First-principles data

BaSeO4 in P2_1/c was studied in r2SCAN meta-GGA, where its bulk over shear modulus equals 2.21, its longitudinal sound speed equals 4.23 km/s, its transverse sound speed equals 2.25 km/s, its mean sound speed equals 2.51 km/s, its Debye temperature equals 293 K and its minimum lattice thermal conductivity equals 0.75 W/(m K).

PdBi2 in Fm-3m was studied in r2SCAN+rVV10 (remark: metallic, and in good metals electrons carry most of the heat), where its bulk over shear modulus equals 3.74, its longitudinal sound speed equals 3.24 km/s, its transverse sound speed equals 1.44 km/s, its mean sound speed equals 1.62 km/s, its Debye temperature equals 163 K and its minimum lattice thermal conductivity equals 0.39 W/(m K). Experiment gives PdBi2 (I4/mmm) a Debye temperature of 136 K (calorimetric, low-temperature specific heat).

RhRuNbO6 in P-31c was studied in r2SCAN meta-GGA, where its bulk over shear modulus equals 2.58, its longitudinal sound speed equals 7.47 km/s, its transverse sound speed equals 3.78 km/s, its mean sound speed equals 4.24 km/s, its Debye temperature equals 572 K and its minimum lattice thermal conductivity equals 1.7 W/(m K).

Within r2SCAN+rVV10, HfS2 in R-3m is found to have a bulk over shear modulus of 1.77, a longitudinal sound speed of 3.35 km/s, a transverse sound speed of 1.90 km/s, a mean sound speed of 2.11 km/s, a Debye temperature of 222 K and a minimum lattice thermal conductivity of 0.49 W/(m K).

Within r2SCAN+rVV10, CaMg2BiP in P3m1 is found to have a bulk over shear modulus of 1.48, a longitudinal sound speed of 4.66 km/s, a transverse sound speed of 2.78 km/s, a mean sound speed of 3.08 km/s, a Debye temperature of 312 K and a minimum lattice thermal conductivity of 0.66 W/(m K).

Sc2InN in Cmcm was studied in r2SCAN meta-GGA (remark: metallic, and in good metals electrons carry most of the heat), where its bulk over shear modulus equals 1.42, its longitudinal sound speed equals 6.19 km/s, its transverse sound speed equals 3.73 km/s, its mean sound speed equals 4.12 km/s, its Debye temperature equals 479 K and its minimum lattice thermal conductivity equals 1.2 W/(m K).

Within r2SCAN+U, ZnFeF5 in P21/c is found to have a bulk over shear modulus of 0.99, a longitudinal sound speed of 3.94 km/s, a transverse sound speed of 2.59 km/s, a mean sound speed of 2.83 km/s, a Debye temperature of 363 K and a minimum lattice thermal conductivity of 0.94 W/(m K).

Au4InSn2Sb in I4/mmm was studied in r2SCAN meta-GGA (remark: metallic, and in good metals electrons carry most of the heat), where its bulk over shear modulus equals 6.29, its longitudinal sound speed equals 2.98 km/s, its transverse sound speed equals 1.08 km/s, its mean sound speed equals 1.22 km/s, its Debye temperature equals 128 K and its minimum lattice thermal conductivity equals 0.35 W/(m K).

Within r2SCAN meta-GGA, CaLaPd5As2 in P4/mmm (remark: metallic, and in good metals electrons carry most of the heat) is found to have a bulk over shear modulus of 3.14, a longitudinal sound speed of 4.20 km/s, a transverse sound speed of 1.99 km/s, a mean sound speed of 2.23 km/s, a Debye temperature of 252 K and a minimum lattice thermal conductivity of 0.65 W/(m K).

Within r2SCAN meta-GGA, BaFeAl3 in Pm-3m (remark: metallic, and in good metals electrons carry most of the heat) is found to have a bulk over shear modulus of 1.04, a longitudinal sound speed of 5.48 km/s, a transverse sound speed of 3.56 km/s, a mean sound speed of 3.90 km/s, a Debye temperature of 420 K and a minimum lattice thermal conductivity of 0.92 W/(m K).

Sr2AgAu in P2_1/m was studied in r2SCAN meta-GGA (remark: metallic, and in good metals electrons carry most of the heat), where its bulk over shear modulus equals 2.15, its longitudinal sound speed equals 2.99 km/s, its transverse sound speed equals 1.60 km/s, its mean sound speed equals 1.79 km/s, its Debye temperature equals 171 K and its minimum lattice thermal conductivity equals 0.35 W/(m K).

Within r2SCAN meta-GGA, MgFeCo2C in C2/m (remark: metallic, and in good metals electrons carry most of the heat) is found to have a bulk over shear modulus of 1.55, a longitudinal sound speed of 6.52 km/s, a transverse sound speed of 3.84 km/s, a mean sound speed of 4.26 km/s, a Debye temperature of 565 K and a minimum lattice thermal conductivity of 1.6 W/(m K).

Gd3CuSiS7 in P63 was studied in r2SCAN meta-GGA, where its bulk over shear modulus equals 1.89, its longitudinal sound speed equals 4.84 km/s, its transverse sound speed equals 2.70 km/s, its mean sound speed equals 3.01 km/s, its Debye temperature equals 327 K and its minimum lattice thermal conductivity equals 0.76 W/(m K).

Within r2SCAN meta-GGA, Ba2Zn4SnSi3 in P4mm (remark: metallic, and in good metals electrons carry most of the heat) is found to have a bulk over shear modulus of 1.49, a longitudinal sound speed of 4.52 km/s, a transverse sound speed of 2.69 km/s, a mean sound speed of 2.98 km/s, a Debye temperature of 318 K and a minimum lattice thermal conductivity of 0.71 W/(m K).

Ni2VTe3 in P21/m was studied in r2SCAN+rVV10 (remark: metallic, and in good metals electrons carry most of the heat), where its bulk over shear modulus equals 1.68, its longitudinal sound speed equals 2.97 km/s, its transverse sound speed equals 1.71 km/s, its mean sound speed equals 1.90 km/s, its Debye temperature equals 202 K and its minimum lattice thermal conductivity equals 0.45 W/(m K).

Within r2SCAN meta-GGA, SrYPd4In2 in P-6m2 (remark: metallic, and in good metals electrons carry most of the heat) is found to have a bulk over shear modulus of 2.41, a longitudinal sound speed of 3.74 km/s, a transverse sound speed of 1.94 km/s, a mean sound speed of 2.17 km/s, a Debye temperature of 231 K and a minimum lattice thermal conductivity of 0.54 W/(m K).